Computed values

When tantalum cobalt germanide (Ta<sub>3</sub>Co<sub>4</sub>Ge<sub>4</sub>) (space group Immm) is calculated with r2SCAN, the density of states within about 0.4 eV of the Fermi level is 0.527 states/eV per atom, the shear modulus (Hill average) is 105.4 GPa, the Young's modulus (Hill average) is 272.6 GPa, the Poisson's ratio (Hill average) is 0.293, the longitudinal speed of sound in a polycrystal is 5.518 km/s and the transverse speed of sound in a polycrystal is 2.985 km/s.

When intermetallic Zr<sub>2</sub>PdAuGa<sub>2</sub> (space group P-3m1) (ordered P-3m1 structure with 25% unlike-atom pairs) is calculated with PBEsol, the density of states within about 0.4 eV of the Fermi level is 0.552 states/eV per atom.

When intermetallic MoW<sub>3</sub>Rh<sub>8</sub> (space group P-1) is calculated with PBEsol, the density of states within about 0.4 eV of the Fermi level is 0.739 states/eV per atom, the shear modulus (Hill average) is 158.3 GPa, the Young's modulus (Hill average) is 406.7 GPa, the highest zone-centre vibration of the computed cell is 268.4 cm⁻¹, the energy relative to the Cm order is 0.067 meV/atom and the Poisson's ratio (Hill average) is 0.284.

When Pb<sub>4</sub>Fe<sub>3</sub>O<sub>8</sub>I (space group P4/mmm) (P = 3 GPa) is calculated with PBEsol, the density of states within about 0.4 eV of the Fermi level is 0.406 states/eV per atom, the spin polarisation near the Fermi level is -67.09 % and the largest spin moment on one atom is 3.505 μB.

We ran PBEsol on intermetallic NiPt (space group P2/m) (uniaxially strained by +3% along [001]) and found that its density of states within about 0.4 eV of the Fermi level is 1.487 states/eV per atom, its spin polarisation near the Fermi level is -42.37 %, its largest spin moment on one atom is 0.760 μB, its energy relative to the unstrained cell is 8.533 meV/atom and its uniaxial stress, positive in tension is 6.941 GPa. Measurements on unstrained Ni0.5Pt0.5 (alloy, Fm-3m) find an ordered moment of 0.28 μB (for Ni, magnetic diffuse neutron scattering).

When intermetallic MgZrIrRh (space group P-42m) is calculated with r2SCAN+rVV10, the density of states within about 0.4 eV of the Fermi level is 0.299 states/eV per atom.

When intermetallic Nb<sub>4</sub>Co<sub>3</sub>Ni<sub>3</sub>Cu<sub>2</sub> (space group Pm) ((001) in-plane biaxial strain of +0.8%) is calculated with HSE06 (remark: doubtful: this method may have relaxed the cell to another structure than the given one), the density of states within about 0.4 eV of the Fermi level is 0.785 states/eV per atom.

We ran r2SCAN on MgAg4P2 (space group P42/mnm) (remark: doubtful) and found that its density of states within about 0.4 eV of the Fermi level is 0.105 states/eV per atom.

We ran PBEsol on intermetallic Cu<sub>4</sub>Al (space group P2<sub>1</sub>3) ((001) in-plane biaxial strain of +1%) (remark: doubtful) and found that its density of states within about 0.4 eV of the Fermi level is 0.304 states/eV per atom and its energy relative to the unstrained cell is 1.098 meV/atom.

When intermetallic HfRh (space group Pmma) is calculated with r2SCAN+SOC, the density of states within about 0.4 eV of the Fermi level is 0.747 states/eV per atom.

When intermetallic Ag<sub>12</sub>In<sub>3</sub>Sn (space group P4/mmm) is calculated with PBEsol, the density of states within about 0.4 eV of the Fermi level is 0.298 states/eV per atom.

We ran PBEsol on Sb3Te4 (space group P63/m) (on the lattice of Sb3Se4) and found that its density of states within about 0.4 eV of the Fermi level is 0.487 states/eV per atom.

We ran HSE06 on WSn<sub>2</sub>S<sub>4</sub>Se<sub>2</sub> (space group P-1) (ordered, space group C2/m) and found that its density of states within about 0.4 eV of the Fermi level is 0.298 states/eV per atom.

We ran HSE06 on Mo4Co2NiAg (space group Pmm2) and found that its density of states within about 0.4 eV of the Fermi level is 0.592 states/eV per atom.

We ran r2SCAN on La8P3NS3 (space group R-3m) and found that its density of states within about 0.4 eV of the Fermi level is 0.597 states/eV per atom.

When niobium tungsten selenide (Nb<sub>4</sub>WSe<sub>10</sub>) (space group R3m) ((0001) in-plane biaxial strain of +3%) is calculated with r2SCAN+rVV10, the density of states within about 0.4 eV of the Fermi level is 0.611 states/eV per atom, the energy relative to the unstrained cell is 23.64 meV/atom and the mean in-plane stress, positive in tension is 5.644 GPa.

We ran r2SCAN+rVV10 on intermetallic CoNi<sub>12</sub>Cu<sub>3</sub> (space group P4/mmm) and found that its density of states within about 0.4 eV of the Fermi level is 1.036 states/eV per atom, its spin polarisation near the Fermi level is -67.42 % and its largest spin moment on one atom is 2.061 μB.

We ran SOGGA on PtCo5Al6 (space group Cmmm) (at 2 GPa) and found that its density of states within about 0.4 eV of the Fermi level is 0.500 states/eV per atom, its spin polarisation near the Fermi level is 20.90 % and its largest spin moment on one atom is 0.316 μB.

We ran PBEsol on IrWO4 (space group I41md) and found that its density of states within about 0.4 eV of the Fermi level is 0.479 states/eV per atom.

When lanthanum lutetium phosphide (LaLuP<sub>2</sub>) (space group R-3m) is calculated with r2SCAN, the density of states within about 0.4 eV of the Fermi level is 0.092 states/eV per atom.

We ran SOGGA11 on intermetallic Au<sub>8</sub>Zn<sub>2</sub>Tl (space group C2/m) and found that its density of states within about 0.4 eV of the Fermi level is 0.257 states/eV per atom.

We ran PBEsol on nickel gallium sulfide (Ni<sub>2</sub>GaS<sub>3</sub>) (space group Cm) and found that its density of states within about 0.4 eV of the Fermi level is 0.493 states/eV per atom.

When yttrium germanide (Y<sub>4</sub>Ge<sub>3</sub>) (space group I-43d) (P = 1.5 GPa) is calculated with PBEsol (remark: doubtful: the average over energy may be far from the value at the Fermi level itself, and can even change the other way), the density of states within about 0.4 eV of the Fermi level is 0.419 states/eV per atom.

When scandium silver oxide (ScAg<sub>2</sub>O<sub>4</sub>) (space group I4<sub>1</sub>/a) (uniaxially strained by +1.5% along [001]) is calculated with v2-sregTM (remark: doubtful: the average over energy may be far from the value at the Fermi level itself, and can even change the other way), the density of states within about 0.4 eV of the Fermi level is 0.516 states/eV per atom.